Task: estimate the DFT-r2SCAN result for Rb11RaK8Cu4Sb8 in R3m.
Answer: calculated largest spacing between adjacent energy levels near the Fermi level 1.316 eV and calculated electronic gap between occupied and empty levels 0.000 eV

Task: estimate the DFT-PBEsol result for a neutral N-site vacancy (V(N)) (next to 3 Ga, 1 In and 2 Sc) in ScInGa2N4 in C2/m (32-atom cell).
Answer: calculated largest spacing between adjacent energy levels near the Fermi level 1.247 eV and calculated electronic gap between occupied and empty levels 0.000 eV

Task: estimate the DD-RSH-CAM result for a substitutional W impurity at the vanadium site (W(V)) in CaV2O6 in C2/c (1 in 8) (remark: doubtful).
Answer: calculated largest spacing between adjacent energy levels near the Fermi level 5.469 eV

Q: What does DFT-r2SCAN give for PbCl2-type EuCl2?
A: The calculated largest spacing between adjacent energy levels near the Fermi level is 1.356 eV and the calculated electronic gap between occupied and empty levels is 1.356 eV.

Q: What does r2SCANh+SOC give for Al substituting for Ga (site 3 of 4) in Ga2AsSb in Pmn21 (1 in 16)?
A: The calculated largest spacing between adjacent energy levels near the Fermi level is 0.763 eV and the calculated electronic gap between occupied and empty levels is 0.763 eV.
Experiment gives undoped GaAs0.5Sb0.5 (alloy, F-43m) a band gap of 0.81 eV.

Task: estimate the DD-r2SCANH result for a neutral O vacancy (next to 1 Si and 2 Ti) in HfTi2SiO8 in P2 (24-atom cell).
Answer: calculated largest spacing between adjacent energy levels near the Fermi level 2.792 eV, calculated electronic gap between occupied and empty levels 0.861 eV, net μ_spin per cell 2 μ_B and maximum local spin moment 1.030 μ_B

Task: estimate the evGW0@PBEsol result for neutral antisite As on the In sublattice (As(In)) in InAl3As3Sb in P3m1 (32-atom cell).
Answer: calculated largest spacing between adjacent energy levels near the Fermi level 0.723 eV and calculated electronic gap between occupied and empty levels 0.723 eV

Task: estimate the r2SCAN+rVV10 result for MnSb2S4 in P-1 (remark: not the ground state).
Answer: calculated largest spacing between adjacent energy levels near the Fermi level 1.054 eV and calculated electronic gap between occupied and empty levels 1.054 eV
Experiment gives MnSb2S4 (phase not stated) a band gap of 1.0 eV (600 to 750 K, thermal gap, electrical conductivity).

Q: What does DFT-HSE06 give for a substitutional Zn impurity at the Al site (Zn(Al)) in GaAlPAs in Pmm2 (1 in 8)?
A: The calculated largest spacing between adjacent energy levels near the Fermi level is 1.762 eV and the calculated electronic gap between occupied and empty levels is 0.000 eV.

Task: estimate the DD-RSH-CAM result for InAl7P4As4 in Pm.
Answer: calculated largest spacing between adjacent energy levels near the Fermi level 2.513 eV and calculated electronic gap between occupied and empty levels 2.513 eV

Task: estimate the DFT-HSE06 result for a substitutional Pt impurity at the Li site (Pt(Li)) (site 3 of 3) in Li3TaO4 in P2/c (1 in 12) (remark: doubtful).
Answer: calculated largest spacing between adjacent energy levels near the Fermi level 2.328 eV
In the lab, undoped Li3TaO4 (alloy, Fm-3m) shows a band gap of 4.65 eV.

Task: estimate the ωB97X result for Pb3CdSnS5 in Cm.
Answer: calculated largest spacing between adjacent energy levels near the Fermi level 4.734 eV and calculated electronic gap between occupied and empty levels 4.734 eV

Q: What does DFT-HSE06 give for In substituting for Al (next to 2 As and 2 P) in Ga2Al2PAs3 in Amm2 (1 in 8)?
A: The calculated largest spacing between adjacent energy levels near the Fermi level is 1.917 eV and the calculated electronic gap between occupied and empty levels is 1.917 eV.

Q: What does TPSS give for W3MoSe6Te2 in Cm?
A: The calculated largest spacing between adjacent energy levels near the Fermi level is 0.845 eV and the calculated electronic gap between occupied and empty levels is 0.845 eV.

Q: What does N12 give for a substitutional P impurity at the S site (P(S)) in Y2S2Se in Immm (1 in 14)?
A: The calculated largest spacing between adjacent energy levels near the Fermi level is 1.401 eV and the calculated electronic gap between occupied and empty levels is 0.096 eV.

Task: estimate the CAM-B3LYP result for KNa2VO4 in I-42m.
Answer: calculated largest spacing between adjacent energy levels near the Fermi level 8.902 eV and calculated electronic gap between occupied and empty levels 8.902 eV